With SevenNet-l3i5 (machine-learned potential), we obtain for tetragonal PbBa2GeO6 [P4/mmm] (remark: without LO-TO splitting) a highest phonon wavenumber at q = 0 (without LO–TO splitting) of 608 cm⁻¹.
With PBEsol, we obtain for NbZr3SnO10 [R3m] a density of states N(E) averaged over approximately EF ± 0.4 eV of 0.185 states/eV per atom.
With PET-OMat-S (machine-learned potential), we obtain for rhombohedral B3Al5As3Sb5 [R3m] a bulk modulus K of 63 GPa.
With PBEsol, we obtain for tetragonal Ti3SnPb2O9 [P4/mmm] an enthalpy of formation of -2.37 eV/atom.
With r2SCAN, we obtain for tetragonal FeCuLuBaO5 [P4mm] (+0.75% [110] uniaxial strain) (remark: not the ground state) a volume of 12.7 Å3/atom. In the lab, unstrained FeCuLuBaO5 (P4mm) shows a volume of 12.58 Å³/atom (diffraction).
With PBEsol+DMFT, we obtain for CoPt [Pmma] (at 20 GPa) a largest local d moment surviving at long times in the paramagnet of 1.017 μB, a largest unscreened (instantaneous) d-shell local moment of 1.694 μB and a quasiparticle mass enhancement of 2.213.
Calculations on hexagonal In3Ni2Zr [P6/mmm] with PET-OMat-S (machine-learned potential) yield a single-crystal elastic constant C44 of 66.41 GPa, a Voigt-Reuss-Hill Poisson ratio ν_VRH of 0.309, a polycrystalline longitudinal sound velocity of 4.594 km s⁻¹, a speed of sound (shear waves, polycrystal) of 2.413 km s⁻¹ and a θD from elastic constants of 302.2 K.
With LDA, we obtain for MnTiO3-II ((0001) plane strained biaxially by -1.6%) a maximum site-projected spin moment of 4.502 μB. Experimentally, unstrained MnTiO3 (R3c) has an ordered moment of 3.9 μB (for Mn, at 2 K, by neutron diffraction).
With BLYP, we obtain for Ba2Zn7Sn [P-4m2] a computed energy band gap of 0.00 eV.
With r2SCAN+D3(BJ), we obtain for rhombohedral C6H12N3OP [R3m] a volume of 7.7 Å3/atom. In experiments on it, the volume is 7.89 Å³/atom (diffraction).
With PBEsol, we obtain for cubic Re2U [Fd-3m] a volume of 17.7 Å3/atom. Measurements on Re2U (P63/mmc) find a volume of 18.24 Å³/atom (diffraction).
Calculations on orthorhombic Sn4InBa [Immm] with r2SCAN+SOC (remark: doubtful: it includes the strain energy of another functional's geometry) yield an enthalpy of formation of -0.32 eV/atom.